rutile GeO2 (P42/mnm) by PBEsol (remark: without LO-TO splitting) => highest optical phonon frequency at Γ 817 1/cm [experimental value: highest zone-centre phonon 873 cm⁻¹ (rutile-type, 300 K, micro-Raman spectroscopy)]
MgGa2GeN4 (Pmm2), -1% biaxial strain in the (001) plane by PBEsol => lattice parameter a 3.152 Å, lattice constant b 6.419 Å, cell parameter along the c axis 4.559 Å, D_calc 5.263 g/cm³, mean nearest-neighbour (NN) spacing 1.881 Å, smallest first-neighbour distance of nitrogen 1.837 Å
Mo1 Re1 S4 (P3̄m1), at 4 GPa by PBE+D3(BJ) => ΔV/V0 -5.909 %
tetragonal PbVO₃, AFM, alternating (001) planes by PBE+D3(BJ) (remark: doubtful) => total energy referenced to the ferromagnetically initialised calculation 11.88 meV per V atom